Compound & Symmetry & Theory & Volume [Å³/atom] & lab value \\
\hline
WO3 & Cc & r2SCAN+U & 16.9 & WO3 (P21/c): volume = 13.22 Å³/atom (diffraction) \\